Ni2Si (space group P-62m) by DFT (r2SCAN) => cell volume per atom 11 Å3/atom [experimental value: Ni2Si (P63/mmc): volume 10.51 Å³/atom (diffraction)]
SrOs2O6 (space group R32) by r²SCAN linear response, mean field => mean-field T_N from linear-response exchange constants 1030 K
NiMnO3 (space group Cmcm) by r²SCAN+rVV10 (remark: the magnetic order is undecided) => net magnetic moment μ 0.0 Bohr magnetons per atom [experimental value: NiMnO3 (R-3): saturation moment per atom 0.152 μB (0 K)]
Bi2OS2 (space group P4/nmm) by rev-vdW-DF2 => net magnetic moment μ 0.0 Bohr magnetons per atom
Rb2O2 (space group Immm) by G0W0 with the Bethe-Salpeter equation (from r²SCAN) => calculated optical bandgap at the G0W0/BSE level 3.40 eV, lowest G₀W₀-BSE excitation energy at Q = 0 3.44 eV, calculated exciton binding energy included in the optical gap 1.09 eV
CsPdP (space group P4/nmm) by DFT-PBE => net magnetic moment μ 0.0 Bohr magnetons per atom
LiFeF3 (space group Cmc2_1) by DFT (r2SCAN) => formation energy -2.7 eV atom⁻¹
palladium(IV) oxide (space group P-3m1) by DFT (r2SCAN) => ρ_calc 6.49 g cm⁻³, cohesion energy 3.69 eV atom⁻¹ [experimental value: PdO2 (rutile, P42/mnm): density 7.44 g/cm³ (powder, pycnometric)]